First-principles data

When Cs2YInH6 (Fm-3m) is calculated with a calculation of effective masses (r2SCAN on HSE06's structure, without spin-orbit coupling), the minimum eigenvalue of the hole effective-mass tensor is 0.62 m_e, the hole effective mass in the heaviest direction is 0.62 m_e, the splitting between the top two valence bands at the VBM is 1.93 eV, the minimum energy separation to the next conduction band for states near the CBM is 0.68 eV, the closest approach in energy of the top valence band to the next lower band around the VBM is 1.83 eV and the r2SCAN mean effective mass m* of the heavier carrier type is 0.72 m_e.
We ran PBEsol, quasi-harmonic to first order on CuS (F-43m) and found that its average linear thermal expansion coefficient at 300 K (PBEsol) is 5.4 ×10⁻⁶ K⁻¹, its PBEsol mean coefficient of linear thermal expansion (CLTE) between 300 and 1000 K is 6.7 ×10⁻⁶ K⁻¹, its PBEsol Grüneisen parameter γ at 300 K is 0.69 and its isochoric thermal pressure coefficient at 300 K calculated with the PBEsol functional is 1.56 MPa/K. Experimentally, CuS (P63/mmc) has a linear thermal expansion coefficient of 12 10⁻⁶/K (in the basal plane, 300 to 700 K, high-temperature powder X-ray diffraction).
When Y6MoO12 (R-3) is calculated with r²SCAN (remark: without LO-TO splitting), the top zone-centre optical mode is 761 1/cm.
We ran r²SCAN on Li6CaPb2O6 (R-3) and found that its net spin moment is 0.00 μB/atom.
We ran GGA-PBE on InS (Pnnm) and found that its electron effective mass m* is 0.46 m_e. As measured, it has an electron mass of 0.4 m_e (orthorhombic).
When AlCrTe2 (I-42d) is calculated with r2SCAN+rVV10, averaged at 300 K, the average hole effective mass is 3.94 m_e.
When Tl2GeI4 (P-62m) is calculated with HSE, the computed smallest direct band-gap energy E_g,dir is 2.44 eV.
When BaSi2 (R-3m) is calculated with r²SCAN, the mean atomic volume is 27.5 A^3/atom. Measurements on BaSi2 (P-3m1) find a volume of 25.20 Å³/atom (diffraction).
When Li2MgH4 (I4/mmm) is calculated with a learned potential, harmonic, on a structure that the potential relaxed and DFT didn't, the lowest zone-center optical phonon frequency (MLIP, imaginary shown as negative) is 256 1/cm, the MLIP highest zone-center phonon frequency without the non-analytical correction is 1341 1/cm, the lowest cell-doubling zone-boundary phonon frequency (MLIP, imaginary modes shown as negative) is 140 1/cm, the most negative phonon frequency (MLIP, 0 if no imaginary modes) is 0 1/cm, the highest phonon wavenumber calculated with a machine-learning force field is 1500 1/cm and the average vibrational frequency calculated with a machine-learned force field is 666 1/cm.
When TlAgS (Pnma) is calculated with r²SCAN, the ρ is 7.84 g/cc, the energy relative to the most stable decomposition products is 13 meV per atom and the energy of cohesion is 2.92 eV atom⁻¹.
We ran r²SCAN on Mg2Zr2C (P-3m1) and found that its ΔE_f is -0.45 eV atom⁻¹.
We ran r²SCAN on HfH (P42/mmc) and found that its intraband plasma energy at the r2SCAN level is 4.17 eV, its r2SCAN square-wire resistivity ρ (w = 8 nm, T = 300 K) is 19.1 μΩ·cm, its electrical resistivity due to phonon scattering at 77 K, calculated with Ziman's formula and the r2SCAN functional is 4.19 μΩ·cm, its r2SCAN phonon-limited TCR at 300 K is 0.35 % per K, its Drude relaxation time at 300 K (r2SCAN) is 12.7 fs and its ρ_max/ρ_min over crystal directions is 2.72.
When Mo3Te2S4 (Cmcm) is calculated with r2SCAN+rVV10, the ΔE_f is -0.75 eV atom⁻¹.
We ran r2SCAN+rVV10 on monoclinic InSe and found that its computed Kane energy at the minimum direct band gap is 2.97 eV and its computed blueshift of the optical absorption onset from the electronic band gap is 0.31 eV.
We ran r2SCAN+rVV10 on Mg7Si3O13 (P-43n) (remark: without LO-TO splitting) and found that its top zone-centre optical mode is 988 1/cm.
We ran a constant relaxation time in r2SCAN with spin-orbit coupling on KNbCl6 (F-43m) (temperature: 600, doping: 21) and found that its S (n-type, 10²¹ cm⁻³, 600 K, constant τ) is -188 μV/K and its thermoelectric power for 10²¹ holes/cm³ at 600 K assuming a constant relaxation time is 194 μV/K.